DFT results

With DFT (r2SCAN), we obtain for monoclinic Ca₃SiSe₅ [C2] an enthalpy of formation of -1.63 eV/atom. With DFT (r2SCAN), we obtain for rhombohedral calcium carbide (CaC₂) [R-3m] a volume per atom of 14.0 A^3/atom. Measurements on CaC2 (P-1) find a volume of 16.32 Å³/atom (diffraction). Calculations on triclinic MgCO₃·5H₂O [P-1] with r²SCAN+rVV10 yield a computed energy gap of 5.31 eV. Calculations on ZrOSe [P213] with hybrid DFT (HSE06) yield a computed energy gap of 2.93 eV.